Simulation summary

r2SCAN+rVV10 run on monoclinic Ca1 I3 La1 Te1 (P2₁/m), (001) surface plane finished: IP = 6.14 eV
r2SCAN+D4 run on triclinic B4 O5 S1 (P1) finished: magnetization M = 0.00 μB per atom
VASP (PBEsol) run on GaAs with Be impurities at 10^20.48 cm⁻³, grown at 900 °C under conditions corresponding to 0.72 on a scale from anion-poor (0) to anion-rich (1) finished: log₁₀(p/cm⁻³) = 20.48, log10 concentration at the solubility limit (at./cm³) = 20.89, supersaturation Δμ = -0.289 eV
r2SCAN+rVV10 run on tetragonal Be4 I1 Sb1 Te2 (I4̄2m) finished: volume = 23.0 Å^3/atom
GGA-PBE run on antiperovskite Sr₃SnO, (110) surface plane finished: surface energy per unit area = 0.62 J m-2
r²SCAN run on half-Heusler MgCuSb (F4̄3m) finished: volume = 19.7 Å^3/atom [lab value: volume 19.55 Å³/atom (diffraction)]
VASP (PBE) and PyCCE run on NV⁻ in 3C-SiC ([¹³C] = 1.1%, [²⁹Si] = 4.7%) finished: isotropic ¹³C HFCC at C1 = 41.5 MHz, expected number of nuclear memories per defect = 0.548, FID time T2* = 2.29 µs
GGA-PBE run on Ni Σ5(310) GB with Ta finished: ideal work of adhesion = 4.22 J m-2, segregation energy E_seg = -1.14 eV per solute, Rice–Wang embrittling potency = -0.803 eV per solute, segregation energy of the least strongly bound solute atom = -1.14 eV
VASP (RPBE) run on Pd₃Au/Pd(111) under +1% strain at 250 °C finished: minimum site-exchange energy with the second layer = 0.35 eV, energy of CO adsorption = -1.63 eV, atop M–CO stretch frequency = 435 cm-1, C–O stretch frequency of on-top CO = 2066 cm-1
RPBE against the same mixture run on Ti7N8 (Fm-3m), compare: mixture finished: RPBE reaction energy for formation from the competing phases = 16 meV atom⁻¹
HSE06, with the vacuum from r2SCAN+rVV10 run on InCrO4Cl (P4/n), (001) surface finished: ionization energy (HSE06) = 9.14 eV, HSE06 electron affinity = 5.61 eV
r²SCAN run on DyPaO4 (P4/mmm) finished: volume = 12.8 Å^3/atom
VASP (PBEsol with hybrid band edges) run on GeO2, doped with 10^16 cm⁻³ N, grown at 1300 °C with anion share 1 and 10^0 bar of hydrogen, annealed at 1000 °C (remark: hydrogen from H2 or its compound with the anion, whichever gives it the lower chemical potential) finished: acceptor level measured from the valence-band edge = 2.67 eV
r2SCAN with independent particles and HSE06's gap run on tetragonal Cl4 Cu1 Ga1 (P4̄2c), gap: HSE06, wavelength: 193, thickness: 500 finished: spread in the absorption edge across light polarizations = 0.01 eV, optical absorption coefficient α at 193 nm = 10.43 per μm, photovoltaic efficiency limit for an absorber thickness of 500 nm = 0.0 %, independent-particle electronic dielectric constant = 1.96, V_d = 35.9
HSE06 run on LaAlH6 (R-3m) finished: calculated bandgap energy = 3.36 eV
r²SCAN run on Ca2NiCu (Fm-3m), (110) surface, no spin finished: WF = 2.61 eV
r²SCAN run on L12 ZrAl3 (Pm-3m) finished: volume = 17.1 Å^3/atom [lab value: ZrAl3 (I4/mmm): volume 17.34 Å³/atom (diffraction)]
Our DFT code (PBEsol) run on SiO2: α-quartz with 2 O added, structure bef357 finished: relative energy (starting structure = 0) = -1.03 eV
r²SCAN run on tetragonal Ac2 Ba1 Mg1 O5 (I4/mcm) finished: density ρ = 7.73 g cm⁻³, signed distance to the hull of all other phases (positive above) = 31 meV atom⁻¹, cohesive energy per atom = 6.02 eV/atom
embedded-cluster CASCI(3,5) on r2SCAN orbitals run on K2NaAlF6:Cr³⁺ finished: ²E doublet excited-state energy = 1.964 eV, ⁴A_2 → ⁴T_2 absorption energy = 1.860 eV, emission energy = 1.545 eV
r2SCAN+rVV10 run on LaIrSb (Pnma) finished: density ρ = 10.87 g cm⁻³, signed distance to the hull of all other phases (positive above) = 34 meV atom⁻¹, cohesive energy per atom = 5.86 eV/atom, D(E_F) = 0.56 per eV per atom
GGA-PBE run on tetragonal Bi1 La1 Zr1 (P4/nmm) finished: volume = 29.6 Å^3/atom
HSE06 run on RhAsO4 (I41md) finished: calculated minimum direct band gap = 1.81 eV
RPBE run on anticotunnite Mg₂Si, (100) surface plane finished: RPBE ΔE_ads(*H) = 0.19 eV